1. YAg2Ga2 (space group I4/mmm): SCAN+rVV10 density of states within about 0.2 eV of the Fermi level 0.488 states/eV per atom
2. Fe7InN2 (space group Fm-3m, cubic): DFT-r2SCAN (remark: doubtful: it includes the strain energy of another functional's geometry) energy of formation 0.03 eV per atom
3. Hf2MoSe3Te3 (space group P3m1): DFT (LDA) density of states within about 0.2 eV of the Fermi level 0.337 states/eV per atom
4. Cs2NaSmCl6 (space group Fm-3m, cubic), at 2 GPa: PBEsol+SOC (remark: doubtful: so small a gap may close between the k-points) calculated band gap 0.08 eV [experimental value: Cs2NaSmCl6 (Fm-3m): optical gap 4.71 eV (nanostructure, UV-vis absorption)]
5. IrCu2Al4 (space group Cmmm, orthorhombic), at 4.5 GPa: DFT-HSE06 calculated band gap 0.00 eV
6. Mg3Y2Lu2Co2 (space group P2/m, monoclinic): DFT-r2SCAN lattice constant a 7.421 Å, lattice constant b 3.647 Å, lattice constant c 8.169 Å, density 5.737 g/cm³, mean distance to the nearest neighbour 2.710 Å
7. NbNi4Co (space group F-43m, cubic): GAM density of states within about 0.2 eV of the Fermi level 1.052 states/eV per atom, spin polarisation near the Fermi level -54.35 %, largest spin moment on one atom 1.771 μB
8. ordered YSc0.5Ga0.5N2 (space group Pmm2, orthorhombic), keeping the Y2ScInN4 lattice: DFT-HSE06 calculated smallest direct gap 1.681 eV
9. ordered In2.5Ga0.5Te4 (space group I-4, tetragonal): DFT-r2SCAN volume 33.3 Å³ per atom
10. FeCu7 (space group I4/mmm): HSEsol calculated band gap 0.00 eV
11. BaIn6Sn2 (space group P4/mmm): PET-OMAD-S (machine-learned potential) (remark: doubtful: it relaxed to a cell whose proportions differ from the given one's by over 8%; without LO-TO splitting) top optical phonon 142 cm⁻¹
12. Ga2AlPAs2 (space group Imm2, orthorhombic), (010)-plane biaxial strain: -1%: DFT-PBEsol longest distance from P to its first shell of neighbours 2.379 Å, strain normal to the (010) plane 0.607 %
13. HfZr3Se6Te2 (space group P3m1), at 1.5 GPa: r2SCAN+D3(BJ) density of states within about 0.4 eV of the Fermi level 0.188 states/eV per atom
14. Ba2ZnF6 (space group I4/mmm, tetragonal), (110)-plane biaxial strain: -3%: DFT-PBEsol energy relative to the unstrained cell 8.133 meV/atom, mean in-plane stress, positive in tension -2.669 GPa
15. PbHg4S3Se2 (space group Imm2, orthorhombic): DFT-r2SCAN calculated smallest direct gap 0.328 eV
16. Fe2Pd3Ni3 (space group Pmmm), -1% biaxial strain in the (001) plane: DFT-PBEsol lattice constant a 3.598 Å, lattice constant b 3.670 Å, lattice constant c 7.427 Å, density 10.28 g/cm³, mean distance to the nearest neighbour 2.543 Å, shortest distance from Fe to its first shell of neighbours 2.529 Å
17. ordered Sc3Hf0.5Zr0.5 (space group Pmm2, orthorhombic): rSCAN calculated band gap 0.00 eV
18. SbBiTe3 (space group C2/m, monoclinic): DFT (LDA) calculated smallest direct gap 0.309 eV
19. K2SeF2Cl4 (space group I4/mmm, tetragonal): SevenNet-l3i5 (machine-learned potential) lowest optical phonon at the zone centre (negative if imaginary) -57.14 cm⁻¹
20. Zn2InSb2 (space group I4/mmm, tetragonal), +2.4% (110) biaxial strain, out-of-plane dimension fixed: LDA (VWN) density of states within about 0.2 eV of the Fermi level 0.317 states/eV per atom
21. TaRuAgO6 (space group P312, trigonal): MACE-MPA-0 (machine-learned potential) (remark: without LO-TO splitting) top optical phonon 684 cm⁻¹
22. GeSe2 (germanium(IV) selenide) (space group Pa-3, cubic): rev-vdW-DF2 transverse speed of sound in a polycrystal 1.287 km/s, elastic Debye temperature 148.1 K
23. Ga3PAsSb (space group P3m1, trigonal), P3m1 chemical order, 33% hetero-pairs: PET-MAD-S 1.6 (machine-learned potential) volume 23.9 Å³ per atom
24. Al5GaN5As (space group P1): PET-OMAD-S+D3(BJ) (machine-learned potential) shear modulus (Hill average) 86.47 GPa, Young's modulus (Hill average) 221.0 GPa, Poisson's ratio (Hill average) 0.278, Vickers hardness (empirical estimate) 13.06 GPa, longitudinal speed of sound in a polycrystal 8.339 km/s, transverse speed of sound in a polycrystal 4.626 km/s